Q: What does DFT-PBE give for a sheet of In2SeS?
A: The calculated band gap is 1.55 eV.

Task: estimate the AM05 result for cubic strontium tin oxide [Pm-3m, #221].
Answer: volume 13.5 Å³ per atom
In the lab, SrSnO3 (Pnma) shows a volume of 13.13 Å³/atom (diffraction).

Q: What does SevenNet-0+D3(BJ) (machine-learned potential) give for PbAl2HfO6 [P4/mmm, #123]?
A: The ΔH_f is -2.62 eV per atom.

Q: What does DFT (LDA) give for CrVS4 [P-6m2, #187] (under biaxial strain of -0.75% in the (0001) plane) (remark: doubtful)?
A: The strain energy is 1.355 meV atom⁻¹ and the average in-plane stress (tensile positive) is -1.998 GPa.